Computed values

Crystal  Space group  System  Method  Remark  Result  experiment
Na12Au2CuAgO8  Amm2  -1% biaxial strain in the (001) plane  PET-OMat-S (machine-learned potential)  -  energy relative to the unstrained structure 1.085 meV atom⁻¹; direction-averaged in-plane stress σip (positive for tension) -0.954 GPa  -
delafossite CuRhO2  R-3m  +0.8% uniaxial strain along [1-100]  GLLB-SC  doubtful  hole effective mass (harmonic mean over directions) 2.227 m₀  -
Ge1 Si11  Pmm2  -  PBEsol  -  theoretical smallest direct gap 0.543 eV  -
PbGa2O4  Cc  -1.5% biaxial strain in the (001) plane  GFN1-xTB (tight binding)  -  cell volume per atom 17.2 A^3/atom  unstrained PbGa2O4 (P1): volume = 15.07 Å³/atom (diffraction)
Ga6 N5 P1  P31m  +1.5% biaxial strain in the (0001) plane, other dimensions held  HSE06@PBE  -  theoretical smallest direct gap 2.274 eV  -
Be1 Cd3 Se2 Te2  P3m1  -  PBE  -  ΔHf -0.40 eV atom⁻¹  -
ordered Si0.5Sn0.5  Fmmm  -2.4% biaxial strain in the (010) plane  rSCAN  -  cell volume per atom 27.6 A^3/atom  -
ordered SnS0.5Se1.5  P3m1  -  PBE+D3(BJ)  -  mass density 5.654 g/cm³; mean nearest-neighbour distance 2.687 Å; lattice parameter along the a axis 3.797 Å; c-axis lattice parameter 11.91 Å; ⟨d⟩ from the Sn site to its 6 NNs 2.694 Å  -
LiCaN  Pnma  +2% biaxial strain in the (001) plane  HSE06@PBE  -  theoretical VBM–CBM gap 2.49 eV  -
Au1 Hf2  I4/mmm  +4.5% biaxial strain in the (001) plane, other dimensions held  PBE  -  mean nearest-neighbour distance 3.060 Å; minimum first-shell coordination distance d_min of Au 3.060 Å; longest Au–neighbour distance in the first coordination sphere 3.392 Å  -
Zr4Ti3N7  C2/m  -1% biaxial strain in the (001) plane  PBEsol  -  lattice parameter along the a axis 13.53 Å; cell parameter along the b axis 3.085 Å; c-axis lattice parameter 7.694 Å; mass density 6.760 g/cm³; mean nearest-neighbour distance 2.151 Å; minimum first-shell coordination distance d_min of Ti 2.105 Å  -
copper(II) sulfate  F-43m  -  MACE-MPA-0 (machine-learned potential)  -  lowest optical phonon frequency at Γ (imaginary shown as negative) -123.0 cm-1  -
ordered GeS0.5Se0.5  P21/m  -2.4% uniaxial strain along [100], other dimensions held  rev-vdW-DF2  -  electron band mass 0.22 m₀  -
Be3 S1 Se3 Zn1  R3m  -  PBE  -  total (electronic + ionic) dielectric constant 8.5  -
CoAgCu  P3m1  -  PW91  not the ground state; doubtful: it includes the strain energy of another functional's geometry  ΔHf 0.30 eV atom⁻¹  -
antifluorite Mg2Sn  Fm-3m  -  r2SCAN  -  K0 47 GPa  bulk modulus = 41 GPa